First-principles data

GeSi₄C₄Sn [R3m]
functional: rev-vdW-DF2
theoretical bandgap energy: 0.00 eV

TaNbCN [P4/mmm], +1.2% biaxial strain in the (100) plane
functional: BLYP
theoretical bandgap energy: 0.00 eV

BaSrHfTiO₆ [Pmmm], biaxial ε∥ = +2%, (100) plane
functional: DFT-PBEsol
theoretical bandgap energy: 2.27 eV

YScInN₃ [P3m1]
functional: DFT-PBEsol
theoretical bandgap energy: 1.14 eV

Ga₂PN [Ima2], chemically ordered, C2
functional: SCAN
theoretical bandgap energy: 0.00 eV

RbVCrO₆ [Imma], under an applied pressure of 6 GPa
functional: B3LYP
theoretical bandgap energy: 1.93 eV

Sc2BiAlO6 [R3]
functional: GW (G0W0 from PBE)
theoretical bandgap energy: 4.07 eV

tetragonal bismuth(III) oxyiodide
functional: r²SCAN+D3(BJ)
theoretical bandgap energy: 1.96 eV
measured: band gap 1.8 eV (PbFCl type, approximate)

WZ indium monophosphide, +2.4% axial strain in the [0001] direction
functional: PBE0@PBE
theoretical bandgap energy: 1.82 eV
measured: InP (P63mc): band gap 1.42 eV (nanostructure, 300 K, photoluminescence)

KBiO₂ [R-3m], at the lattice parameters of RbBiO₂
functional: DFT-PBE
theoretical bandgap energy: 0.95 eV

BAlN2 [P-4m2]
functional: DFT-PBE
theoretical bandgap energy: 3.06 eV

Bi₃SbTe₆ [R3m], biaxial ε∥ = -1.5%, (0001) plane
functional: DFT-r2SCAN
theoretical bandgap energy: 0.68 eV

Pb₄S₃Se [Pmmm], biaxial ε∥ = -1.2%, (001) plane
functional: DFT-PBEsol
theoretical bandgap energy: 0.00 eV

La2ScAlO6 [I4/m], +0.8% biaxial strain in the (001) plane
functional: DFT-PBE
theoretical bandgap energy: 3.62 eV

NiCo₂Si₆ [P-3m1]
functional: rev-vdW-DF2
theoretical bandgap energy: 0.00 eV

Ge₃Si₅C₅Sn₃ [P3m1], -1% axial strain in the [1-100] direction
functional: rev-vdW-DF2
theoretical bandgap energy: 0.00 eV

gallium monophosphide
functional: GW (G0W0 from PBE)
theoretical bandgap energy: 2.21 eV
measured: band gap 2.3 eV (zincblende, 300 K)

α-manganous sulfate, biaxial ε∥ = +1.5%, (100) plane
functional: HSE03
theoretical bandgap energy: 4.70 eV

Sc₂In₂GaN₅ [R3m], (0001)-plane biaxial strain: +1.5%, cell clamped out of plane
functional: TPSS
theoretical bandgap energy: 1.74 eV

KScO2 [I41/amd]
functional: DFT-r2SCAN
theoretical bandgap energy: 3.10 eV

Al2Ge4O11 [P-1], -1% uniaxial strain along [010]
functional: rev-vdW-DF2
theoretical bandgap energy: 2.05 eV

LiO [P42/mmc]
functional: DFT-HSE06
theoretical bandgap energy: 0.00 eV
measured: LiO (P63/mmc): optical gap 3.0 eV (powder, 295 K, UV/Vis diffuse reflectance)

GaVC₂ [P3m1], +3% axial strain in the [0001] direction
functional: DFT-r2SCAN
remark: doubtful: it relaxed to a cell whose proportions differ from the given one's by over 8%
theoretical bandgap energy: 0.00 eV

AlB5N4P2 [Amm2]
functional: HSE06@PBE
theoretical bandgap energy: 1.25 eV